First-principles data

ScGe<sub>2</sub>TaO<sub>6</sub> [Amm2, #38] by PBEsol -> long-wavelength refractive index (mean over directions) 2.324
Pt (platinum), uniaxially strained by +1% along [111] by PBEsol -> density of states within about 0.2 eV of the Fermi level 1.790 states/eV per atom, mean Fermi velocity 4.293 10⁵ m/s, Drude plasma energy (mean over directions) 8.925 eV, Drude plasma energy (in the basal plane) 9.036 eV, Drude plasma energy (along c) 8.701 eV, resistivity times mean free path, ρλ (mean over directions) 3.450 10⁻¹⁶ Ω m² [observed: unstrained Pt (Fm-3m): plasma energy = 5.15 eV (Drude fit by eye to infrared optical constants), plasma energy = 5.1 eV; unstrained Pt (fcc, Fm-3m): plasma energy = 5.15 eV (optical)]
Mg<sub>2</sub>Al<sub>2</sub>S<sub>2</sub>Se<sub>3</sub> [P-3m1, #164] by PET-OMAD-S+D3(BJ) (machine-learned potential) -> volume 20.9 Å³ per atom
Ba<sub>4</sub>SeS<sub>2</sub>Te [Pmmm, #47], uniaxial ε_[001] = +1.5%, ε<sub>⊥</sub> = 0 by r2SCAN -> calculated band gap 2.24 eV
KGaO<sub>2</sub> (potassium metagallate) [I-42d, #122] by PBEsol -> calculated smallest direct gap 3.115 eV
Zr<sub>3</sub>ScSb<sub>2</sub> [P-4m2, #115] by PET-OMAD-S (machine-learned potential) -> volume 21.9 Å³ per atom
CaSb<sub>2</sub> (calcium diantimonide) [Cmcm, #63] by PBEsol -> bulk modulus 47 GPa [observed: CaSb2 (P21/m): bulk modulus = 34.7 GPa (powder, synchrotron X-ray diffraction in a diamond anvil cell)]
Ca<sub>2</sub>RhNi<sub>2</sub> [Immm, #71] by r2SCAN -> electron-phonon coupling constant λ 0.140, electrons' mean free path at 300 K 17.08 nm
Nb<sub>5</sub>Ge [Cmmm, #65] by PBEsol -> lowest optical phonon at the zone centre (negative if imaginary) 84.86 cm⁻¹, electron-phonon coupling constant λ 0.656, electrons' mean free path at 300 K 3.009 nm
GeSi<sub>2</sub> [Imma, #74], uniaxially strained by +0.5% along [010] by HSE06 -> calculated band gap 1.04 eV
Ti<sub>2</sub>PtNiGe<sub>2</sub> [P-4m2, #115] by r2SCAN (remark: without LO-TO splitting) -> highest zone-center phonon frequency 298 cm⁻¹
YSc<sub>3</sub>Zn<sub>4</sub> [P4/mmm, #123] by PBEsol -> volume 19.0 Å³ per atom
Hf<sub>2</sub>TaNbC<sub>4</sub> [P2/m, #10], using the Ti<sub>2</sub>TaNbC<sub>4</sub> cell parameters by PBEsol -> resistivity at 300 K 11.0 μΩ cm
hcp elemental iron, +1.5% biaxial strain parallel to (11-20) by HSE06 -> calculated band gap 0.00 eV [observed: unstrained Fe (Im-3m): band gap = 0 eV (a metal, no gap)]
Zr4CdGa [I422], +1% uniaxial strain along [110] by r2SCAN -> volume 21.5 Å³ per atom
Li<sub>4</sub>BaP<sub>2</sub> [R-3m, #166], using the Li<sub>4</sub>BaAs<sub>2</sub> cell parameters by GW (G₀W₀@PBEsol) -> calculated smallest direct gap 2.025 eV
Y<sub>2</sub>AsTe [R-3m, #166] by LDA -> density of states within about 0.2 eV of the Fermi level 0.360 states/eV per atom, mean Fermi velocity 6.455 10⁵ m/s
ScRh2NiB [P4/mmm], +3% biaxial strain in the (110) plane by TM -> volume 13.4 Å³ per atom
GaAl<sub>2</sub>B<sub>2</sub>N<sub>5</sub> [Imm2, #44] by TASK -> mean electron effective mass 0.40 electron masses
ordered Ca<sub>0.5</sub>Sr<sub>1.5</sub>Zn [P4mm, #99], using the BaSr<sub>3</sub>Zn<sub>2</sub> cell parameters by r2SCAN -> calculated band gap 0.00 eV
HfRuNiAl [F-43m, #216] by PET-OMat-S (machine-learned potential) -> bulk modulus 174 GPa
magnesiocoulsonite (MgV<sub>2</sub>O<sub>4</sub>) by PBEsol+SOC (remark: not the ground state) -> net magnetic moment 0.55 μB per atom
ZrSiO<sub>4</sub> (zirconium(IV) silicate) [I-4, #82], using the TiSiO<sub>4</sub> cell parameters by HSE06 -> calculated band gap 6.66 eV [observed: unstrained ZrSiO4 (amorphous): band gap = 6.0 eV]
KMg<sub>4</sub>SbBi<sub>2</sub> [P4/mmm, #123] by TM -> calculated band gap 0.56 eV
SrLa<sub>2</sub>YRu [P4/mmm, #123] by HSE06 -> calculated band gap 0.00 eV
Fe<sub>2</sub>CoPb [F-43m, #216] by BEEF-vdW (remark: without LO-TO splitting) -> highest zone-center phonon frequency 205 cm⁻¹
Ca<sub>2</sub>ZnNiRu [Cm, #8] by HISS -> density of states within about 0.4 eV of the Fermi level 0.374 states/eV per atom, spin polarisation near the Fermi level -6.25 %, largest spin moment on one atom 1.010 μB
2H-VSe2 [P63/mmc] by rVV10 -> spin polarisation near the Fermi level -46.45 %, largest spin moment on one atom 0.937 μB
HfZrS2Te2 [P-3m1] by LDA (remark: without LO-TO splitting) -> highest zone-center phonon frequency 320 cm⁻¹
RbNaAg2Se2 [P-3m1] by PET-OMAD-S (machine-learned potential) -> elastic constant C44 14.05 GPa, Poisson's ratio (Hill average) 0.282, longitudinal speed of sound in a polycrystal 3.200 km/s, transverse speed of sound in a polycrystal 1.762 km/s, elastic Debye temperature 200.4 K
Rb<sub>2</sub>KTcO<sub>4</sub> [I-4, #82], at 5 gigapascals by HLE16 (remark: doubtful) -> mean electronic relative permittivity 2.836, long-wavelength refractive index (mean over directions) 1.684
ordered Sn<sub>0.125</sub>Si<sub>0.375</sub>Ge<sub>0.5</sub> [P3m1, #156] by rSCAN -> density of states within about 0.2 eV of the Fermi level 0.070 states/eV per atom